Mo(111) (Im-3m) grown on Zr3Al3C5(0001) (P6_3/mmc); r²SCAN+rVV10; W_sep 3.19 J m-2; d_min (film–substrate) 2.21 Å; ΔΦ (Mo relative to Zr3Al3C5) 1.19 eV
Ca4Hf3GeO12 [P-1, #2]; r2SCAN; calculated density 6.57 g/cm^3; decomposition energy (negative if stable) 30 meV/atom; cohesive energy 6.62 eV per atom
P2/c ScTaO4(110) on Fd-3m Y2Ti2O7(110); r²SCAN+rVV10; W_sep 1.28 J m-2; d_min (film–substrate) 1.91 Å; dipole potential step across the interface 1.30 eV
WO3 [P21/c]; r2SCAN; atomic volume 13.3 Å3/atom [measured: WO3 (P4/nmm): volume 13.83 Å³/atom (diffraction)]
IrO2(101) (P4_2/mnm)/TiO2(101) (P4_2/mnm) stack; r²SCAN+rVV10 with HSE06 band edges (remark: this method failed a lab check: a barrier's change between two metals on one substrate); n-type SBH 1.48 eV; p-type SBH 1.89 eV
MgO(100) (Fm-3m) grown on AlInAs2(001) (P-4m2) [zincblende (100)]; r²SCAN+rVV10; W_sep 0.650 J m-2; d_min (film–substrate) 2.30 Å; dipole potential step across the interface -1.32 eV
ZrS(001) (P4/nmm) grown on ZnS(100) (F-43m); r²SCAN+rVV10 (remark: this method failed a lab check: work of separation); W_sep 0.438 J m-2
Mg(0001) (P6_3/mmc) grown on TaP(103) (I4_1md); r²SCAN+rVV10; W_sep 1.69 J m-2; d_min (film–substrate) 2.46 Å; ΔΦ (Mg relative to TaP) -1.11 eV
InSnTe2(111) surface [P4/mmm, #123]; r2SCAN; work function φ 4.43 eV
Sc on BeTe(001); r²SCAN with HSE06 band edges (remark: this method failed a lab check: a barrier's change between two contacts on one III–V crystal; this method failed a lab check: a barrier's change between two nitrides or other such compounds on Si or Ge); n-type SBH 0.478 eV; p-type SBH 1.93 eV
CdCl2(0001) (R-3m) grown on AgScSe2(0001) (P-3m1), fit 2; r²SCAN+rVV10; W_sep 0.393 J m-2; d_min (film–substrate) 2.93 Å; dipole potential step across the interface -0.0905 eV
Fm-3m LiBr(100) on I-42m Cu2HgSiTe4(001); r²SCAN+rVV10 with HSE06 band edges; valence band discontinuity ΔE_v (positive if higher in LiBr) -2.70 eV; conduction band discontinuity ΔE_c (positive if higher in LiBr) 2.74 eV
ZrO2(100) (Pca2_1) covered by MgS(100) (Fm-3m); r²SCAN+rVV10 with HSE06 band edges; valence band discontinuity ΔE_v (positive if higher in MgS) 1.82 eV; conduction band discontinuity ΔE_c (positive if higher in MgS) 0.156 eV
BaS(100) (Fm-3m) grown on Y6WO12(11-20) (R-3); r²SCAN+rVV10; W_sep 0.947 J m-2; d_min (film–substrate) 2.55 Å; dipole potential step across the interface 0.907 eV
NbW9(011) surface [P-1, #2]; r2SCAN; work function φ 4.34 eV
Ni(001) on MgTiO3(10−14) (ilmenite structure); r²SCAN+rVV10 (remark: this method failed a lab check: a work of adhesion's change between two substrates); W_sep 1.61 J m-2; W_adh (upper limit 2 × metal surface energy) 1.61 J m-2; wetting angle 117 degrees
TaN(11-20) (P-6m2) grown on Pd3B(010) (Pnma); r²SCAN+rVV10; W_sep 4.18 J m-2; d_min (film–substrate) 2.04 Å; ΔΦ (TaN relative to Pd3B) 0.304 eV
RuAl(100) (Pm-3m)/GaN(100) (F-43m) stack; r²SCAN+rVV10 with HSE06 band edges (remark: this method failed a lab check: a barrier's change between two metals on one substrate); n-type SBH 1.17 eV; p-type SBH 1.84 eV
I-42d CuBS2(101) on R-3c InBO3(10-11); r²SCAN+rVV10 with HSE06 band edges; valence band discontinuity ΔE_v (positive if higher in CuBS2) 2.90 eV; conduction band discontinuity ΔE_c (positive if higher in CuBS2) 0.877 eV
P63/mmc Sr(10-10) on Fm-3m SrS(100); r²SCAN+rVV10 with HSE06 band edges (remark: this method failed a lab check: a barrier's change between two metals on one substrate); n-type SBH 0.167 eV; p-type SBH 3.25 eV
YIrZn [P-62m, #189]; r2SCAN; shear modulus μ 41 GPa; elastic modulus (E) 110 GPa
F-43m ZnS(110) on Immm Rb2PtS2(001); r²SCAN+rVV10; W_sep 0.239 J m-2; d_min (film–substrate) 3.35 Å; dipole potential step across the interface 1.31 eV
I41/amd Mo2N(001) on Fm-3m MgO(100); r²SCAN+rVV10 with HSE06 band edges (remark: this method failed a lab check: a barrier's change between two metals on one substrate); n-type SBH 1.81 eV; p-type SBH 4.88 eV
Ta3N5(110) (Cmcm) covered by TiO2(112) (I4_1/amd), fit 3; r²SCAN+rVV10 with HSE06 band edges; valence band discontinuity ΔE_v (positive if higher in TiO2) -1.73 eV; conduction band discontinuity ΔE_c (positive if higher in TiO2) -0.372 eV
Pnnm NiSb2(110) on Fd-3m ZnGa2O4(110); r²SCAN+rVV10; d_min (film–substrate) 2.03 Å; dipole potential step across the interface -0.545 eV
Nb4AlC3(0001) (P6_3/mmc) grown on AlInAs2(112) (P-4m2) [zincblende (110)]; r²SCAN+rVV10 (remark: this method failed a lab check: work of separation); W_sep 2.64 J m-2
Al(100) (Fm-3m) grown on SrSnO3(010) (Pnma); r²SCAN+rVV10; d_min (film–substrate) 1.86 Å; dipole potential step across the interface 0.868 eV
P63/mmc V2AlC(0001) on R-3c GaF3(0001); r²SCAN+rVV10; d_min (film–substrate) 2.05 Å; dipole potential step across the interface -1.92 eV
MnTe(0001) (P6_3/mmc) covered by CdBr2(0001) (P6_3mc) [4H polytype], fit 2; r²SCAN+rVV10 with HSE06 band edges; valence band discontinuity ΔE_v (positive if higher in CdBr2) -2.37 eV; conduction band discontinuity ΔE_c (positive if higher in CdBr2) 0.448 eV
Hf4Os3Zn [R-3m, #166], partner: sapphire(0001); r2SCAN; work of adhesion on sapphire(0001) (r2SCAN) 3.12 J m-2
Ti(0001) (P6_3/mmc) grown on AlSb(100) (F-43m), fit 4; r²SCAN+rVV10; d_min (film–substrate) 2.63 Å; dipole potential step across the interface 0.189 eV
TiO2(101) (P4_2/mnm) covered by InPO4(010) (Cmcm); r²SCAN+rVV10 with HSE06 band edges; valence band discontinuity ΔE_v (positive if higher in InPO4) -0.995 eV; conduction band discontinuity ΔE_c (positive if higher in InPO4) 0.158 eV